With HSE06, with r2SCAN's spin-orbit correction, we obtain for ordered CuIn₀.₅Ga₀.₅S₂ in I-42m, no. 121 a calculated band-gap energy (Eg) in the PV cell of 1.45 eV. With HSE06, with r2SCAN's spin-orbit correction, we obtain for CuAlGeTe4 in I-4 a calculated band-gap energy (Eg) in the PV cell of 0.58 eV. Calculations on Na₃BiO₄ in P2/c, no. 13 (light: sun, lifetime: 1, gap: G0W0, bands: semilocal) with G0W0@r2SCAN, with r2SCAN's spin-orbit correction yield a calculated band-gap energy (Eg) in the PV cell of 3.29 eV. Measurements on it find a band gap of 2.61 eV (monoclinic, powder). Calculations on LiPN2 in I-42d with HSE06, without spin-orbit coupling yield a calculated band-gap energy (Eg) in the PV cell of 5.14 eV. Calculations on As₂Se₃ in C2/m, no. 12 with HSE06, with r2SCAN's spin-orbit correction yield a calculated band-gap energy (Eg) in the PV cell of 1.04 eV. Measurements on As2Se3 (amorphous) find an optical gap of 1.77 eV. Calculations on ordered Hg₀.₅Zn₀.₅Se₀.₅S₀.₅ in R3m, no. 160 with HSE06, with r2SCAN's spin-orbit correction yield a calculated band-gap energy (Eg) in the PV cell of 1.20 eV. With HSE06, with r2SCAN's spin-orbit correction, we obtain for ScGaTe₃ in Cmc2₁, no. 36 a calculated band-gap energy (Eg) in the PV cell of 0.70 eV. With HSE06, without spin-orbit coupling, we obtain for 15R-ZnS in R3m a calculated band-gap energy (Eg) in the PV cell of 3.51 eV. Experimentally, ZnS (sphalerite, F-43m) has a band gap of 3.6 eV (at Γ). With G0W0@r2SCAN, with r2SCAN's spin-orbit correction, we obtain for Ba₂BiTaO₆ in C2/m, no. 12 (light: sun, lifetime: 1, gap: G0W0, bands: semilocal) a calculated band-gap energy (Eg) in the PV cell of 3.27 eV. In experiments on Ba2BiTaO6 (R-3), the band gap is 3.2 eV (film, 40 nm, optical absorption). With HSE06, with r2SCAN's spin-orbit correction, we obtain for Cs2AgNbS4 in Fddd a calculated band-gap energy (Eg) in the PV cell of 3.17 eV. With HSE06, with r2SCAN's spin-orbit correction, we obtain for ScIn₃S₆ in R3, no. 146 a calculated band-gap energy (Eg) in the PV cell of 2.37 eV. Calculations on Bi₃InSe₆ in R3m, no. 160 with HSE06, with r2SCAN's spin-orbit correction yield a calculated band-gap energy (Eg) in the PV cell of 0.37 eV. Experimentally, Bi1.5In0.5Se3 (alloy, R-3m) has a band gap of 0.6 eV (film, optical). With HSE06, with r2SCAN's spin-orbit correction, we obtain for CdAlSbS in R3m, no. 160 a calculated band-gap energy (Eg) in the PV cell of 0.85 eV. With HSE06, with r2SCAN's spin-orbit correction, we obtain for Na₂PdS₂ in Cmc2₁, no. 36 a calculated band-gap energy (Eg) in the PV cell of 2.07 eV. With HSE06, with r2SCAN's spin-orbit correction, we obtain for CdBe2Se3 in Fdd2 a calculated band-gap energy (Eg) in the PV cell of 3.29 eV. With HSE06, with r2SCAN's spin-orbit correction, we obtain for IrSbTe in P213 a calculated band-gap energy (Eg) in the PV cell of 1.23 eV. Calculations on Ba₂AgInP₂F₂ in P-4m2, no. 115 (light: 1069, lifetime: 1, gap: HSE06, bands: semilocal) with HSE06, with r2SCAN's spin-orbit correction yield a calculated band-gap energy (Eg) in the PV cell of 1.01 eV. Calculations on Ag2CdSnTe3S in P1 (light: lamp, lifetime: 1, gap: HSE06, bands: semilocal) with HSE06, with r2SCAN's spin-orbit correction yield a calculated band-gap energy (Eg) in the PV cell of 0.77 eV. With HSE06, with r2SCAN's spin-orbit correction, we obtain for Ca₅Bi₂Se₂S₆ in P-3m1, no. 164 a calculated band-gap energy (Eg) in the PV cell of 1.01 eV. With HSE06, with r2SCAN's spin-orbit correction, we obtain for LiBi₂Cl₇ in P-1, no. 2 a calculated band-gap energy (Eg) in the PV cell of 3.30 eV. With HSE06, with r2SCAN's spin-orbit correction, we obtain for Ag₃BiTe₃ in R-3, no. 148 a calculated band-gap energy (Eg) in the PV cell of 0.82 eV. With HSE06, with r2SCAN's spin-orbit correction, we obtain for Bi₂ZnO₅ in Pbca, no. 61 a calculated band-gap energy (Eg) in the PV cell of 1.40 eV. Calculations on GaAlSeS₂ in Cmc2₁, no. 36 with HSE06, with r2SCAN's spin-orbit correction yield a calculated band-gap energy (Eg) in the PV cell of 2.99 eV. With HSE06, with r2SCAN's spin-orbit correction, we obtain for Ca3UAs4 in I4/mmm a calculated band-gap energy (Eg) in the PV cell of 0.72 eV.